Computed values

Crystal, Symmetry, Case, Functional, Remark, Result, measured
SrCa2Bi2, "P-3m1, #164", -, PBEsol, -, elastic constant C13 22.98 GPa; elastic constant C33 30.87 GPa; elastic constant C44 23.29 GPa; Poisson's ratio (Hill average) 0.278; longitudinal speed of sound in a polycrystal 3.082 km/s; transverse speed of sound in a polycrystal 1.708 km/s, -
RbLiMgO2, C2/m, -, PBEsol, without LO-TO splitting, top optical phonon 600 cm⁻¹, -
MgAg4Sn, "F-43m, #216", -, LDA, -, density of states within about 0.2 eV of the Fermi level 0.158 states/eV per atom, -
BaV2F6, "P-31m, #162", -, SevenNet-l3i5 (machine-learned potential), not the ground state, bulk modulus 62 GPa, -
Mg2Y3In, "P-3m1, #164", -, r2SCAN+SOC, -, energy of formation -0.34 eV per atom, -
YZr3Al8, "R3m, #160", -, MACE-MPA-0 (machine-learned potential), -, volume 18.3 Å³ per atom, -
Al4NPAs2, "Pm, #6", on the lattice of Ga4NPAs2, PBEsol, -, lowest optical phonon at the zone centre (negative if imaginary) 81.52 cm⁻¹, -
Li2CdSnBr6, "R3, #146", -0.75% biaxial strain in the (10-10) plane, PBEsol, -, "energy relative to the unstrained cell 0.355 meV/atom; mean in-plane stress, positive in tension -0.285 GPa", -
ordered RbMg0.5Cd0.5F3, "Fm-3m, #225", -, WC, -, energy of formation -3.00 eV per atom, -
Ba2Y2O5, "C2/m, #12", "-4.5% uniaxial strain along [100], other dimensions held", ωB97X, -, calculated smallest direct gap 9.278 eV, -
TaAsSe, "Pbcm, #57", -, HSE06, -, calculated band gap 0.00 eV, -
PdCu3, "P6_3/mmc, #194", -, HSE06, doubtful: it includes the strain energy of another functional's geometry, energy of formation -0.15 eV per atom, -
Co4Pd5, "I4/mmm, #139", -, LDA, -, density of states within about 0.2 eV of the Fermi level 0.799 states/eV per atom; spin polarisation near the Fermi level -61.12 %; largest spin moment on one atom 1.843 μB, -
Al4Se3S3, Cm, +0.5% uniaxial strain along [001], PET-OMAD-S+D3(BJ) (machine-learned potential), -, lowest optical phonon at the zone centre (negative if imaginary) 40.06 cm⁻¹, -
Li4ZnN2, "R-3m, #166", -, PBEsol, -, elastic Debye temperature 620.6 K, -
hcp Fe, "P6_3/mmc, #194", +2.25% shear strain between [0001] and [1-100], PBEsol+DMFT, -, calculated band gap 0.00 eV, "unstrained Fe (Im-3m): band gap = 0 eV (a metal, no gap)"
CoCu2In2, P3m1, at 8 GPa, r2SCAN, doubtful, lowest optical phonon at the zone centre (negative if imaginary) 80.67 cm⁻¹, -
MgSn2Te3, "P-3m1, #164", -, PBEsol, -, volume 29.4 Å³ per atom, -
Cd2SnPbPAs3, "P1, #1", -, r2SCAN, -, volume 28.4 Å³ per atom, -
Sn2PtS4Se2, "C2/m, #12", -, PET-OMat-S+D3(BJ) (machine-learned potential), -, shear modulus (Hill average) 24.63 GPa; Young's modulus (Hill average) 62.05 GPa; Poisson's ratio (Hill average) 0.260, -
Rh, "P6_3/mmc, #194", -2% biaxial strain in the (0001) plane, HSE06, doubtful, mean Fermi velocity 4.967 10⁵ m/s, -
BaTeF6, "Fm-3m, #225", -, PBEsol, -, mean electronic relative permittivity 2.152; long-wavelength refractive index (mean over directions) 1.467; birefringence (extraordinary less ordinary index) 0.000, -
MnO, "P4_2/mmc, #131", -, PBEsol+SOC, not the ground state, "density of states within about 0.2 eV of the Fermi level 0.588 states/eV per atom; largest spin moment on one atom 3.091 μB; largest orbital moment on one atom, in size 0.019 μB", "MnO (Fm-3m): ordered moment = 5 μB (for Mn, neutron diffraction)"
ordered Ba0.75Sr0.25GaSi, "P-6m2, #187", -, GAM, -, energy of formation -0.17 eV per atom, -
ZrFeRhGa, "F-43m, #216", at 3 GPa, r2SCAN, -, lattice constant a 6.121 Å; density 9.259 g/cm³; mean distance to the nearest neighbour 2.651 Å; shortest distance from Fe to its first shell of neighbours 2.651 Å; longest distance from Fe to its first shell of neighbours 2.651 Å; change in volume -1.497 %, -
CaPd3B, "P4mm, #99", +1.5% shear strain between [001] and [110], r2SCAN, -, density of states within about 0.2 eV of the Fermi level 0.340 states/eV per atom; energy relative to the unstrained cell 0.143 meV/atom; shear stress 0.186 GPa, -
CaCdCu4O6, Pmm2, -3% biaxial strain in the (100) plane, PBEsol+DMFT, -, largest lasting moment of a d shell in the paramagnet 0.837 μB; largest instantaneous moment of a d shell 0.935 μB, -
Cu2HgSiSSe3, "Cm, #8", -, r2SCAN, -, mean electron mass 0.09 electron masses, -
Cu2HgGeTe2SSe, "Cm, #8", -2.4% uniaxial strain along [001], HSE06, doubtful, calculated band gap 0.51 eV, -
alpha-Ti, P63/mmc, -, r2SCAN, -, "density of states within about 0.2 eV of the Fermi level 0.934 states/eV per atom; mean Fermi velocity 3.111 10⁵ m/s; Drude plasma energy (mean over directions) 3.917 eV; Drude plasma energy (in the basal plane) 3.852 eV; Drude plasma energy (along c) 4.045 eV; resistivity times mean free path, ρλ (mean over directions) 12.01 10⁻¹⁶ Ω m²", plasma energy = 2.52 eV (Drude fit by eye to infrared optical constants)
Na2ZnGeSeS3, "Cm, #8", -, r2SCAN, without LO-TO splitting, top optical phonon 383 cm⁻¹, -
PtIrNi2Al4, "Pmm2, #25", -, MACE-MPA-0 (machine-learned potential), -, lowest optical phonon at the zone centre (negative if imaginary) 59.32 cm⁻¹, -